First-principles data

Formula & Symmetry & System & Method & Result & observed \\
\hline
Hf2TiSSe5 & P3m1 & As substituting for S, 1 in 4 & DFT-LDA & calculated gap between filled and empty levels 0.000 eV & - \\
InGa$_5$N$_6$ & #5 & (100) slab, 9.7 Å film & DFT (PBEsol) & ionization energy 5.85 eV & - \\
GeI$_2$ & #166 & - & DD-r²SCANH & calculated widest gap near the Fermi level 2.853 eV; calculated gap between filled and empty levels 2.853 eV & GeI2 (P-3m1): band gap = 2.59 eV (optical measurement) \\
Sc$_2$I$_3$ & #12 & Ti incorporated on the Sc sublattice (4-fold site), 25% Ti & TASK & net spin moment of the cell 1 μB; largest spin moment on one atom 1.112 μB & - \\